ordered Hg0.25Zn0.75Se0.5Te0.5 in Pm by HSE06 => computed band gap 1.08 eV
CdSnCaO3 in P4mm by HSE06 => computed band gap 1.07 eV
ordered Mg0.5Zn0.5SnO3 in R3 by revPBE => computed band gap 1.92 eV
MgF2 in P6222 by PBE0@PBE => computed band gap 9.36 eV [lab value: MgF2 (P42/mnm): band gap = 12.0 eV]
SnCdO2 in P4mm by rev-vdW-DF2 => computed band gap 0.60 eV
K2Se3 in Cmc21 by GW (G0W0 from PBE) => computed band gap 1.45 eV
AlN in F-43m, +0.8% uniaxial strain along [111] by PBEsol => computed band gap 3.15 eV [lab value: unstrained AlN (zincblende, F-43m): band gap = 5.34 eV]
MnPS3, nanosheet by r2SCAN => computed band gap 0.00 eV
K2PdC2 in P-3m1, -2.25% biaxial strain in the (10-10) plane by WC => computed band gap 1.21 eV [lab value: K2PdC2 (P-3m1): optical gap = 2.55 eV (at the absorption edge's inflection point, at an unstated temperature, by diffuse reflectance, on a powder)]
Pb2Hg2SeTe3 in Cm, -1.2% uniaxial strain along [010] by HSE06@PBE => computed band gap 1.19 eV
Mg3S2Te in P3m1 by LDA => computed band gap 1.20 eV
tetragonal AuCsI3 by HSE06@PBE => computed band gap 1.20 eV [lab value: band gap = 1.31 eV]
ordered GaSe0.5S0.5 in P63mc, [1-100] axis strained uniaxially by +1% by HSE06@PBE => computed band gap 1.87 eV
TaNbO5 in Pmn21 by RPBE => computed band gap 2.15 eV
CdZnS2 in Cm by HSE06@PBE => computed band gap 2.53 eV
ordered Mg0.2Cd0.6Zn0.2Te in Cm, biaxial ε_∥ = -1%, (001) plane by r2SCAN => computed band gap 1.55 eV
SnZrBa2O6 in P4/mmm, [100] axis strained uniaxially by -0.5% by r2SCAN => computed band gap 3.01 eV [lab value: unstrained BaZr0.5Sn0.5O3 (alloy, Pm-3m): band gap = 4.2 eV (UV-vis diffuse reflectance at room temperature)]
InB2P3 in R3 by PBEsol => computed band gap 0.43 eV
CoMnSe in F-43m by PBEsol => computed band gap 0.00 eV
Na6PBi in R-3m, +3.6% biaxial strain in the (0001) plane by PBE => computed band gap 0.00 eV
ordered CsBr0.5I0.5 in P4/mmm, biaxial ε_∥ = -1.5%, (001) plane by GW (G0W0 from PBE) => computed band gap 5.75 eV
Mn2PCl in P3m1, no spin by PBE => computed band gap 0.00 eV
Cs2SiSe3 in C2/m, under +5.4% shear between [001] and [010] by PBEsol+D3(BJ) => computed band gap 2.12 eV
ordered Sn0.0625Ge0.3125Si0.625 in P1, uniaxial [010] strain of -3.6%, laterally clamped by PBE (remark: doubtful: the k-points may have missed a band edge, or a crossing of bands) => computed band gap 0.15 eV
HfZrNb2O8 in Cm by HSE06 => computed band gap 0.00 eV
ordered ZnSn0.5Ge0.5O3 in R3 by mBJ => computed band gap 2.89 eV
TiSi in Cmmm, [001] axis strained uniaxially by +0.8% by PBEsol => computed band gap 0.00 eV [lab value: unstrained TiSi (Pnma): band gap = 0 eV (metallic, no gap)]
CaTiO3 in Amm2 by GLLB-SC => computed band gap 4.41 eV [lab value: CaTiO3 (Pnma): band gap = 3.4 eV (single crystal)]
BaPbTi2O6 in Fm-3m by HSE03 => computed band gap 2.83 eV
ordered Sn0.25Si0.75 in Pmn21, under +3.6% shear between [010] and [100] by HSE06 => computed band gap 0.70 eV
Pd2Ge in P63/mmc, pressure: 6 GPa by optB86b-vdW => computed band gap 0.00 eV
SnNiAg2 in Fm-3m by LDA => computed band gap 0.00 eV